Computed values

| crystal | space group | case | method | remark | result | measured |
|---|---|---|---|---|---|---|
| C14H6Mn2O6 | P-1 | - | r²SCAN+rVV10 | doubtful | mean electron mass 5.95 m_e | - |
| AlCu8 | I4/mmm | - | GFN1-xTB (tight binding) | - | shear modulus (Hill average) 10.55 GPa; Young's modulus (Hill average) 29.88 GPa; elastic constant C11 68.70 GPa; elastic constant C12 52.66 GPa; elastic constant C13 54.62 GPa; elastic constant C33 71.02 GPa | - |
| Ga2SeS | Cm | - | LDA | - | calculated smallest direct gap 1.556 eV | - |
| RbNiO6I | P312 | at 1.5 GPa | DD-RSH-CAM | - | onset of strong absorption (10 per μm) 4.885 eV; reflectance at 589 nm 10.41 %; refractive index at 589 nm 1.952; extinction coefficient at 589 nm 0.000; refractive index at 193 nm 1.353; extinction coefficient at 193 nm 0.935 | - |
| Zr3TiS4Se4 | P3m1 | - | HSE06+D3(BJ) | - | calculated smallest direct gap 1.045 eV | - |
| InSeBr | P21/m | - | r²SCAN+D3(BJ) | - | hole mass (harmonic mean over directions) 1.071 m_e; energy relative to the P63mc structure 9.43 meV/atom | - |
| SnCdO3 | R-3c | (0001) biaxial strain, ε = -2% | PBEsol | - | calculated smallest direct gap 0.910 eV | unstrained SnCdO3 (Pnma): band gap = 3.0 eV (powder) |
| CsH5P2O8 | P-1 | (100) biaxial strain, ε = +3% | AM05 | - | calculated smallest direct gap 5.866 eV | - |
| TiMgCl6 | R-3 | - | SCAN | - | calculated band gap 2.3 eV | - |
| Co2PdPtFe8 | C2/m | - | EAM (force field) | - | lowest optical phonon at the zone centre (negative if imaginary) 73.37 cm⁻¹ | - |
| NiPd2Co2 | I4mm | - | optPBE-vdW | - | net moment 0.9 μB/atom | - |
| NpSe2 | P4/nmm | - | PBEsol | - | density of states within about 0.2 eV of the Fermi level 2.167 states/eV per atom; spin polarisation near the Fermi level 90.65 %; largest spin moment on one atom 3.747 μB | - |
| Sn3Ni2CoPd6 | C2/m | - | BLYP | doubtful: it includes the strain energy of another functional's geometry | energy of formation -0.1 eV/atom | - |
| Ni2BrCl3 | P-1 | ordering with P-1 symmetry, 50% of pairs unlike | MS1 | doubtful | hole mass (harmonic mean over directions) 5.473 m_e | - |
| HgF | I4/mmm | - | r²SCAN+D3(BJ) | - | volume 18 Å³/atom | volume = 18.25 Å³/atom (diffraction) |
| GaAlP2Te4Se4 | P1 | - | HSE06 | - | longest distance from Se to its first shell of neighbours 2.444 Å | - |
| Ni3TiSiGe | P-6m2 | under an applied pressure of 2 GPa | HSE06 | - | density of states within about 0.2 eV of the Fermi level 0.374 states/eV per atom | - |
| Ga2ScYO6 | P-3 | - | r2SCAN | - | hole mass (harmonic mean over directions) 1.742 m_e | - |
| Nb2HfCaO8 | I-4m2 | - | DD-r²SCANH | - | onset of strong absorption (10 per μm) 6.801 eV; reflectance at 589 nm 10.44 %; refractive index at 589 nm 1.955; extinction coefficient at 589 nm 0.000; refractive index at 193 nm 2.511; extinction coefficient at 193 nm 0.014 | - |
| Si5Se5S | Cm | - | PET-OMAD-S (machine-learned potential) | - | energy of formation -0.1 eV/atom | - |
| B8 BaO | - | - | DD-r²SCANH | - | onset of strong absorption (10 per μm) 5.619 eV; reflectance at 589 nm 10.65 %; refractive index at 589 nm 1.969; extinction coefficient at 589 nm 0.000; refractive index at 193 nm 2.592; extinction coefficient at 193 nm 0.339 | BaO (rock-salt, Fm-3m): refractive index = 1.98 (at 589 nm) |
| Sn9Si7 | P3m1 | - | HSEsol | - | density of states within about 0.4 eV of the Fermi level 0.111 states/eV per atom | - |
| Sn2H2Cl4 | P21/c | +2% biaxial strain in the (001) plane | HSE06 | - | calculated smallest direct gap 4.368 eV | - |
| PbInZn4Hf6 | I4/mmm | (001) biaxial strain, ε = +2% | PBEsol | - | density of states within about 0.4 eV of the Fermi level 0.755 states/eV per atom; mean in-plane stress, positive in tension 2.395 GPa | - |